Computed values

crystal & symmetry & system & expt. & functional & remark & result \\
\hline
Ni(BF₄)₂ & C2/c & - & - & r2SCAN+U+rVV10 & - & average vibrational frequency of the nickel atoms 217 cm⁻¹; average vibrational frequency of the boron atoms 893 cm⁻¹; average vibrational frequency of the fluorine atoms 376 cm⁻¹ \\
ordered Mg₀.₂Cd₀.₈S & R3m & hole transport & - & r2SCAN+SOC & - & Seebeck coefficient α for a doping density of 1e+18/cm³ at 900 K 717 μV K⁻¹; Seebeck coefficient α for a doping density of 1e+19/cm³ at 900 K 519 μV K⁻¹; Seebeck coefficient α for a doping density of 1e+20/cm³ at 900 K 324 μV K⁻¹; Seebeck coefficient α for a doping density of 1e+21/cm³ at 900 K 158 μV K⁻¹ \\
Cu2MgSiSeS3 & Cm & at 300 K & - & r2SCAN meta-GGA & - & lattice contribution to the thermal conductivity 5.3 W m⁻¹ K⁻¹; lattice thermal conductivity κl in the absence of isotopic disorder 5.4 W m⁻¹ K⁻¹; lattice thermal conductivity of a polycrystal with 100 nm grains 2.5 W m⁻¹ K⁻¹; lattice contribution to the thermal diffusivity 2.8 mm²/s; isochoric volumetric heat capacity 1.89 MJ/(m³ K); heat-capacity-weighted anharmonic phonon linewidth as a percentage of frequency 2.7 \\
SrMn2P2 & I4/mmm & - & - & r2SCAN meta-GGA & - & V/N 20 Å³/atom \\
RbV5S8 & Cm & - & - & r2SCAN meta-GGA & - & root mean square displacement (RMSD) of S along the crystallographic a axis at 298 K 0.081 angstrom; rms vibrational amplitude of S in the b direction at 298 K 0.078 angstrom; S c-axis RMS displacement at 298 K 0.084 angstrom \\
Y₂HfO₅ & Pnma & - & - & r2SCAN meta-GGA & - & per-axis rms displacement of Y atoms from equilibrium at 298 K 0.066 angstrom; per-axis rms displacement of Hf atoms from equilibrium at 298 K 0.058 angstrom; per-axis rms displacement of O atoms from equilibrium at 298 K 0.081 angstrom \\
α-tin selenide & - & hole transport & - & HSE06+SOC & - & Seebeck coefficient α for a doping density of 1e+18/cm³ at room temperature 477 μV K⁻¹; Seebeck coefficient α for a doping density of 1e+19/cm³ at room temperature 283 μV K⁻¹; Seebeck coefficient α for a doping density of 1e+20/cm³ at room temperature 123 μV K⁻¹; Seebeck coefficient α for a doping density of 1e+21/cm³ at room temperature 28 μV K⁻¹ \\
PdCr₂O₆ & Pnnm & - & - & r2SCAN+U & - & ω_max 689 cm⁻¹; maximum longitudinal phonon frequency at the Gamma point 689 cm⁻¹; average phonon frequency 421 cm⁻¹; Debye temperature θD from the average phonon frequency 807 K; largest gap in the phonon spectrum 0 cm⁻¹; ZPE 78.2 meV per atom \\
AuAlTe & C2/m & electrons as charge carriers & - & r2SCAN+SOC & The undoped crystal's own electrons and holes change the coefficient by 10 μV/K or more up to 10²¹ per cm³ at 300 K, up to 10²¹ at 600 K and up to 10²¹ at 900 K, and the second set's often at heavier doping and lower temperature too. Those values hang on the overlap, and on giving electrons and holes the same relaxation time. r2SCAN can close a real gap. HSE06 gives these bands no gap & Seebeck coefficient α for a doping density of 1e+18/cm³ at room temperature -8 μV K⁻¹; Seebeck coefficient α for a doping density of 1e+19/cm³ at room temperature -9 μV K⁻¹; Seebeck coefficient α for a doping density of 1e+20/cm³ at room temperature -13 μV K⁻¹; Seebeck coefficient α for a doping density of 1e+21/cm³ at room temperature -25 μV K⁻¹ \\
Al₂TeSe₂ & I4₁md & at 300 K & - & r2SCAN+rVV10 & - & lattice thermal conductivity κL of an individual 100 nm crystallite along the a axis 1.8 W m⁻¹ K⁻¹; intragrain lattice thermal conductivity along b for a grain size of 100 nm 1.8 W m⁻¹ K⁻¹; intragranular κ_lat along the c axis (grain size 100 nm) 1.7 W m⁻¹ K⁻¹ \\
cesium tetraperoxotantalate (Cs₃Ta(O₂)₄) & I-42m & - & highest zone-centre phonon 830 cm⁻¹ (powder, room-temperature Raman) & r2SCAN meta-GGA & without LO-TO splitting & highest phonon wavenumber at q = 0 (without LO–TO splitting) 898 cm⁻¹ \\
ε-VO(PO4) & Cc & - & - & r2SCAN meta-GGA & - & shortest P–O bond length 1.52 angstrom; shortest V–O bond length 1.57 angstrom \\
SnTa3S6 & P63/mcm & - & - & r2SCAN meta-GGA & - & Sn c-axis RMS displacement at 298 K 0.127 angstrom; u_rms of Sn perpendicular to c at 298 K 0.114 angstrom; Ta c-axis RMS displacement at 298 K 0.072 angstrom; u_rms of Ta perpendicular to c at 298 K 0.061 angstrom; S c-axis RMS displacement at 298 K 0.079 angstrom; u_rms of S perpendicular to c at 298 K 0.073 angstrom \\
La₃AuGeS₇ & P6₃ & - & - & r2SCAN meta-GGA & - & maximum squared thickness-shear coupling factor 3.2 %; largest effective e31 of a substrate-clamped film 0.61 C/m2; largest energy harvesting figure of merit e31,f²/ε 2.5 GPa \\
InSbSe & Pm & electrons as charge carriers & - & r2SCAN+SOC & - & Seebeck coefficient α for a doping density of 1e+18/cm³ at room temperature -378 μV K⁻¹; Seebeck coefficient α for a doping density of 1e+19/cm³ at room temperature -186 μV K⁻¹; Seebeck coefficient α for a doping density of 1e+20/cm³ at room temperature -70 μV K⁻¹; Seebeck coefficient α for a doping density of 1e+21/cm³ at room temperature -42 μV K⁻¹ \\
TaRuSb & F-43m & - & - & r2SCAN meta-GGA & - & average self-force constant of Ta 228 N/m; average self-force constant of Ru 271 N/m; average self-force constant of Sb 214 N/m \\
Li3Sc(BO3)2 & P21/c & at 300 K & - & r2SCAN meta-GGA & - & frequency below which phonons contribute 50% of κL in 100 nm grains 95 cm⁻¹; frequency below which phonons contribute 90% of κL in 100 nm grains 223 cm⁻¹ \\
farringtonite magnesium phosphate & P2₁/c & at 600 K & - & r2SCAN meta-GGA & - & frequency below which phonons contribute 50% of κL in 100 nm grains 95 cm⁻¹; frequency below which phonons contribute 90% of κL in 100 nm grains 235 cm⁻¹ \\
Ba₂ZnSbAs & P2₁/m & - & - & r2SCAN+rVV10 & - & per-axis rms displacement of Ba atoms from equilibrium at 0 K 0.043 angstrom; per-axis rms displacement of Zn atoms from equilibrium at 0 K 0.050 angstrom; per-axis rms displacement of Sb atoms from equilibrium at 0 K 0.043 angstrom; per-axis rms displacement of As atoms from equilibrium at 0 K 0.046 angstrom \\
Cs2NaVCl6 & Fm-3m & - & - & r2SCAN+U+rVV10 & - & average self-force constant of Cs 29 N/m; average self-force constant of Na 38 N/m; average self-force constant of V 190 N/m; average self-force constant of Cl 63 N/m \\
chalcopyrite ZnGeP2 & I-42d & holes & - & HSE06+SOC & - & Seebeck coefficient α for a doping density of 1e+18/cm³ at room temperature 468 μV K⁻¹; Seebeck coefficient α for a doping density of 1e+19/cm³ at room temperature 284 μV K⁻¹; Seebeck coefficient α for a doping density of 1e+20/cm³ at room temperature 138 μV K⁻¹; Seebeck coefficient α for a doping density of 1e+21/cm³ at room temperature 41 μV K⁻¹ \\
Ba3MgTa2O9 & P-3m1 & at 300 K & - & r2SCAN meta-GGA & - & phonon frequency at which cumulative κ_lat reaches 50% of the total 70 cm⁻¹; phonon frequency at which cumulative κ_lat reaches 90% of the total 299 cm⁻¹ \\
Bi₃Mg₂Sb₃O₁₄ & R-3m & hole transport & - & HSE06+SOC & - & Seebeck coefficient α for a doping density of 1e+18/cm³ at 900 K 802 μV K⁻¹; Seebeck coefficient α for a doping density of 1e+19/cm³ at 900 K 603 μV K⁻¹; Seebeck coefficient α for a doping density of 1e+20/cm³ at 900 K 405 μV K⁻¹; Seebeck coefficient α for a doping density of 1e+21/cm³ at 900 K 204 μV K⁻¹ \\
TiVO₃ & R-3 & - & - & PBEsol+U & - & highest polar LO phonon frequency 675 cm⁻¹ \\
BaCaSn & P4/nmm & at 300 K & - & r2SCAN meta-GGA & - & frequency below which phonons contribute 50% of κL in 100 nm grains 59 cm⁻¹; frequency below which phonons contribute 90% of κL in 100 nm grains 169 cm⁻¹ \\
Y₃Ga₅ZrO₁₄ & P321 & - & - & HSE06 hybrid DFT & - & high-frequency dielectric constant 3.62; refractive index (RI) 1.90; linear birefringence 0.054; sub-bandgap reflectance 0.097; αel 31.6 Å³ per formula unit \\
MgNiF6 & R-3 & at 600 K & - & r2SCAN+U & - & lattice thermal conductivity κL of an individual 100 nm crystallite along the a axis 3.7 W m⁻¹ K⁻¹; intragrain lattice thermal conductivity along b for a grain size of 100 nm 3.7 W m⁻¹ K⁻¹; intragranular κ_lat along the c axis (grain size 100 nm) 4.8 W m⁻¹ K⁻¹ \\
MgZnSi2P4 & I-4 & Zn 2p3/2 core level & - & HSE06 hybrid DFT & - & core-level binding energy referenced to the VBM 1018.11 eV \\
3R-molybdenum diselenide & - & - & - & r2SCAN+SOC & The undoped crystal's own electrons and holes change the coefficient by 10 μV/K or more up to 10¹⁸ per cm³ at 900 K, and the second set's often at heavier doping and lower temperature too. Those values hang on the gap, and on giving electrons and holes the same relaxation time. r2SCAN usually makes a gap too narrow. HSE06 gives these bands a gap of 1.37 eV & intrinsic σ/τ at 600 K 0.00053 ×10¹⁸ per Ω m s; intrinsic σ/τ at 900 K 0.026 ×10¹⁸ per Ω m s \\
Gd₂WO₆ & P2₁2₁2₁ & - & - & r2SCAN and HSE06 & - & wavenumber ν̃ of the most intense IR line 346 cm⁻¹; infrared intensity IIR of the strongest IR-active phonon 1172 km/mol; total integrated IR intensity 10028 km/mol; highest polar LO phonon frequency 839 cm⁻¹ \\
lanthanum pentaphosphide (LaP₅) & P2₁/m & electrons as charge carriers & - & HSE06+SOC & - & max. power factor/τ (T = 300 K) 6.4 ×10¹⁰ W/(m K² s); max. power factor/τ (T = 600 K) 19 ×10¹⁰ W/(m K² s); max. power factor/τ (T = 900 K) 31 ×10¹⁰ W/(m K² s) \\
cadmium selenite (CdSeO₃) & Pnma & - & - & r2SCAN meta-GGA & - & root mean square displacement (RMSD) of O along the crystallographic a axis at 298 K 0.108 angstrom; rms vibrational amplitude of O in the b direction at 298 K 0.102 angstrom; O c-axis RMS displacement at 298 K 0.097 angstrom \\